{"formula": "TiTa2", "sg": "I4/mmm", "case": "(110) facet, 13.9-Å-thick slab", "xc": "LDA (VWN)", "electronic density of states near the Fermi level (within about 0.2 eV) [states/eV per atom]": 1.593}
{"formula": "CsRb3Br4F4", "sg": "Amm2", "xc": "LAK", "remark": "doubtful: it includes the strain energy of another functional's geometry", "formation energy [eV/atom]": -2.10}
{"formula": "Co4Pd3Ni3", "sg": "Cm", "case": "Ni-site Cu (Cu_Ni) (next to 5 Co, 4 Ni and 3 Pd), substituted fraction x = 1/9", "xc": "r²SCAN+rVV10", "electronic density of states near the Fermi level (within about 0.4 eV) [states/eV per atom]": 0.943, "degree of spin polarisation around EF [%]": -71.44, "total spin magnetic moment of the cell [Bohr magnetons]": 32.29, "highest spin moment of any atom [Bohr magnetons]": 2.114}
{"formula": "YPdGa2Al4", "sg": "P4/mmm", "case": "neutral native Ga interstitial (Ga_i), supercell of 32 atoms", "xc": "r2SCAN meta-GGA", "displacement d_max of the most displaced host atom [Å]": 0.109}
{"formula": "MnGa2O4", "sg": "C2/m", "case": "(110) surface, 14.3 Å film", "xc": "HSE06 hybrid DFT", "remark": "not the ground state", "ionization potential (IP) [eV]": 5.82}
{"formula": "Pb4SnS5", "sg": "I4/m", "case": "(100) facet, 4.6-Å-thick slab", "xc": "HISS+SOC", "calculated Eg (direct) [eV]": 0.838}
{"formula": "Ta2Al", "sg": "I41/amd", "case": "(001) surface, 6.5 Å film", "xc": "DFT (PBEsol)", "γ_surf [J m-2]": 2.27}
{"formula": "Mg2Ir3Sb", "sg": "P-3m1", "case": "(10-10) facet, 11.5-Å-thick slab", "xc": "HSE06 hybrid DFT", "electronic density of states near the Fermi level (within about 0.2 eV) [states/eV per atom]": 0.284}
{"formula": "ScSiTe3", "sg": "P-31m", "xc": "N12", "remark": "doubtful", "one-third of the trace of the high-frequency dielectric tensor": 10.80, "isotropically averaged refractive index n(λ → ∞)": 3.286}
{"formula": "SrAuZn2Sn", "sg": "I4mm", "xc": "DFT (PBEsol)", "electronic density of states near the Fermi level (within about 0.4 eV) [states/eV per atom]": 0.366}
{"formula": "LiMgPdSn", "sg": "F-43m", "xc": "r2SCAN meta-GGA", "average volume per atom [Å3/atom]": 16.8, "experimental value": "volume 16.54 Å³/atom (diffraction)"}
{"formula": "Cd3Zn3Se2Te4", "sg": "P3m1", "xc": "r2SCAN meta-GGA", "unit-cell edge length a [Å]": 4.363, "c-axis lattice parameter [Å]": 21.68}